PBE0 run on ordered W0.75Mo0.25S0.75Se1.25 (Pm), neutral antisite Se on the W sublattice (next to 2 S and 4 Se), simulation box of 24 atoms (remark: doubtful) finished: theoretical widest gap in the density of states around EF = 0.721 eV
PBEsol run on ordered GaP0.4As0.4Sb0.2 (C2), Se at the As position, substitution level 1/6 finished: theoretical widest gap in the density of states around EF = 0.632 eV, theoretical energy gap between occupied and unoccupied states = 0.000 eV
DD-RSH-CAM+SOC run on Ba5In4S7Te4 (Imm2), Sr at the Ba position (site 1 of 3), 20% Sr doping finished: theoretical widest gap in the density of states around EF = 2.330 eV, theoretical energy gap between occupied and unoccupied states = 2.330 eV [experiment: undoped Ba5In4S7Te4 (Imm2): band gap = 2.13 eV (optical absorption edge)]
r2SCAN+D3(BJ) run on ordered Cd0.5Zn0.5S (F-43m), neutral S self-interstitial, simulation box of 32 atoms finished: theoretical widest gap in the density of states around EF = 1.357 eV, theoretical energy gap between occupied and unoccupied states = 1.357 eV
PBEsol run on SrAgVO4 (P21/m), neutral Ag-site vacancy, simulation box of 28 atoms finished: theoretical widest gap in the density of states around EF = 2.604 eV, theoretical energy gap between occupied and unoccupied states = 0.023 eV
GW (G₀W₀@r2SCAN) run on potassium sulfhydrate (KHS) (Pmc21) finished: theoretical widest gap in the density of states around EF = 5.713 eV, theoretical energy gap between occupied and unoccupied states = 5.713 eV
r2SCAN run on Mg6CdZnS8 (P4/mmm), neutral Cd-on-Mg antisite (site 1 of 3), 32-atom cell finished: theoretical widest gap in the density of states around EF = 0.731 eV, theoretical energy gap between occupied and unoccupied states = 0.731 eV
HSE06 run on MgZnSnO4 (Cm), neutral Mg vacancy (6-fold site), 28-atom cell (remark: doubtful) finished: theoretical widest gap in the density of states around EF = 1.570 eV
RS-DDH run on CsNO2 (P3121), Ge substituting for N, 16.7% Ge finished: theoretical widest gap in the density of states around EF = 4.168 eV, theoretical energy gap between occupied and unoccupied states = 4.168 eV, total spin magnetic moment of the cell = 1 μB, maximum local spin moment = 0.216 μB
LDA run on 6H-zinc monosulfide (P63mc) finished: theoretical widest gap in the density of states around EF = 1.883 eV, theoretical energy gap between occupied and unoccupied states = 1.883 eV [experiment: band gap = 3.84 eV (6H)]
optB88-vdW run on K2NaTlI4 (P2/m), neutral I-site vacancy (next to 3 K, 2 Na and 1 Tl), simulation box of 32 atoms finished: theoretical widest gap in the density of states around EF = 2.655 eV, theoretical energy gap between occupied and unoccupied states = 0.349 eV
HSE06 run on rhombohedral BiAlO3 (R3c) finished: theoretical widest gap in the density of states around EF = 4.091 eV, theoretical energy gap between occupied and unoccupied states = 4.091 eV